Computed values

compound & space group & system & functional & remark & result & experiment \\
\hline
Hf$_4$W & I4/m, tetragonal & - & HSE & - & theoretical energy gap 0.00 eV & - \\
Fe$_2$CoGe & F$\bar{4}$3m, cubic & - & BEEF-vdW & - & elastic stiffness coefficient c$_{12}$ 158.5 GPa; elastic stiffness coefficient c$_{44}$ 123.4 GPa; highest spin magnetic moment among all atomic sites 2.674 Bohr magnetons; Poisson's ratio from the Hill-averaged bulk and shear moduli 0.315; isotropic aggregate V$_P$ 5.798 km/s; polycrystalline shear wave velocity 3.016 km/s & - \\
ordered Sn$_{0.125}$Si$_{0.875}$ & Pmm2, orthorhombic & - & PET-OMAD-S (machine-learned potential) & - & Hill-averaged shear modulus G$_H$ 41.51 GPa; Young's modulus (Voigt–Reuss–Hill average) 106.0 GPa; Poisson's ratio from the Hill-averaged bulk and shear moduli 0.277; Vickers hardness H$_V$ from an empirical formula 6.268 GPa; isotropic aggregate V$_P$ 6.648 km/s; polycrystalline shear wave velocity 3.695 km/s & - \\
W$_2$GaP & P4mm, tetragonal & cell parameters taken from W$_2$SiP & HSE & without LO-TO splitting & highest optical phonon frequency at Γ 341 cm^-1 & - \\
Zr$_6$ScGa$_2$C$_3$ & C2/m, monoclinic & - & MACE-MPA-0 (machine-learned potential) & - & Hill-averaged shear modulus G$_H$ 36.35 GPa; Young's modulus (Voigt–Reuss–Hill average) 94.73 GPa; Poisson's ratio from the Hill-averaged bulk and shear moduli 0.303; isotropic aggregate V$_P$ 4.612 km/s; polycrystalline shear wave velocity 2.451 km/s; Debye temperature Θ$_D$ from the average sound velocity 313.7 K & - \\
La2CrCoO6 & R-3 & - & HSE & - & formation energy from the elements -2.75 eV atom⁻¹ & - \\
In2AlGaSe4 & C2 & - & rev-vdW-DF2 & - & highest Gamma-point phonon wavenumber of the calculated cell 358.7 cm^-1 & - \\
HfZrSnSe$_6$ & P312, trigonal & biaxially strained by -1.5% in the (0001) plane & rVV10 & without LO-TO splitting & highest optical phonon frequency at Γ 224 cm^-1 & - \\
Ti$_2$AlN & R3m, rhombohedral & - & r²SCAN & - & bulk resistivity at room temperature 18.2 μΩ·cm & Ti2AlN (MAX phase, P63/mmc): resistivity 35.002 μΩ cm (polycrystal, conductivity of a pellet) \\
Pb$_2$Zn$_2$SSe$_3$ & R3m, rhombohedral & - & HSE & - & theoretical E$_g$ (direct) 1.733 eV & - \\
MnAu$_5$ & Cmmm, orthorhombic & - & PET-OMat-S (machine-learned potential) & - & average volume per atom 17.5 A^3/atom & - \\
Sn$_4$PbSeTe$_4$ & R3m, rhombohedral & - & HSE12 & doubtful & hole effective mass (harmonic mean over directions) 0.409 m_e & - \\
InTe & Fm-3m & -2.4% biaxial strain in the (111) plane & TM & - & average volume per atom 28.5 A^3/atom & unstrained InTe (Fm-3m): volume 29.22 Å³/atom (diffraction) \\
CrSnGe & I4mm & - & GGA-PBEsol & doubtful: it relaxed to a cell whose proportions differ from the given one's by over 8% & density of states within about 0.4 eV of the Fermi energy 0.541 states/eV per atom; highest Gamma-point phonon wavenumber of the calculated cell 272.5 cm^-1; energy relative to the composition-weighted average of CrSn$_2$ and CrGe$_2$ in their I4/mmm forms 13.57 meV atom⁻¹ & - \\
FeCo2Zn & Fm-3m & - & vdW-DF-cx & without LO-TO splitting & highest optical phonon frequency at Γ 273 cm^-1 & - \\
CaZnAgSi2 & I-4m2 & - & N12 & - & formation energy from the elements -0.32 eV atom⁻¹ & - \\
Si$_7$C & Amm2, orthorhombic & cell parameters taken from Ge$_7$C & r²SCAN & - & mean NN distance 2.228 Å; mean distance between the Si site and its first-shell neighbors 2.366 Å & - \\
MgHgZnS3 & Imm2 & - & LDA & - & electron effective mass 0.14 m_e & - \\
HfCrSi$_2$C$_4$ & P3m1, trigonal & cell parameters taken from HfTaSi$_2$C$_4$ & vdW-DF-cx & - & theoretical energy gap 0.00 eV & - \\
Mg$_3$InN$_3$ & P4/mmm, tetragonal & - & LDA & without LO-TO splitting & highest optical phonon frequency at Γ 647 cm^-1 & - \\
KCdSb & P63/mmc & - & TM & - & hole effective mass (harmonic mean over directions) 0.075 m_e & - \\
Ir$_2$PdGe$_3$ & P4/mmm, tetragonal & - & r²SCAN & - & ρ$_{0λ}$ along c 9.327 10⁻¹⁶ Ω m² & - \\
Au$_4$Si & I$\bar{4}$2m, tetragonal & - & r²SCAN & - & density of states within about 0.2 eV of the Fermi energy 0.104 states/eV per atom; ħω_p (directional average) 3.498 eV; basal-plane Drude plasma energy ħω_p 3.241 eV; c-axis Drude plasma frequency 3.963 eV; mean ρ$_0$ × λ over crystal directions 40.09 10⁻¹⁶ Ω m²; product of resistivity and electron mean free path in the ab plane 43.34 10⁻¹⁶ Ω m² & - \\
Sn$_7$C & Pmm2, orthorhombic & +0.75% uniaxial strain parallel to [001] & SevenNet-l3i5 (machine-learned potential) & - & E$_{strain}$ 0.128 meV atom⁻¹; uniaxial stress σ (positive in tension) 0.185 GPa & - \\